Simulation summary

At the SG4 level, MgAlGaO₄ in No. 74 shows a volume per atom of 10.0 Å³ per atom.
At the r2SCAN level, half-Heusler TmPtSb shows a volume per atom of 23.5 Å³ per atom.
At the MEAM (force field) level, Co3Ni5 in Cmmm shows a volume per atom of 11.0 Å³ per atom.
According to PET-MAD-S 1.6+D3(BJ) (machine-learned potential), InGa₂N₃ in No. 31 has a volume per atom of 12.5 Å³ per atom.
At the HSE06 level, SrI₂ in No. 61 shows a volume per atom of 43.0 Å³ per atom. Experimentally, SrI2 (Pbca) has a volume of 41.45 Å³/atom (diffraction).
According to HSE06, K₂TiBrCl₅ in No. 107 has a volume per atom of 28.2 Å³ per atom.
According to MACE-MPA-0 (machine-learned potential), CsRbAg6TeS3 in Cm has a volume per atom of 33.5 Å³ per atom.
At the SOGGA11 level, NbCoP in No. 62 shows a volume per atom of 13.1 Å³ per atom.
According to MACE-MPA-0 (machine-learned potential), Y2IrGa3 in P63/mmc has a volume per atom of 18.6 Å³ per atom.
At the MACE-MPA-0 (machine-learned potential) level, Sc₆AsP₂Sb₃ in No. 12 shows a volume per atom of 22.2 Å³ per atom.
At the rev-vdW-DF2 level, Na4Br3Cl in Pm-3m shows a volume per atom of 25.2 Å³ per atom.
At the PBEsol level, Ca₃PtAl₃Sn₂ in No. 189 shows a volume per atom of 22.0 Å³ per atom.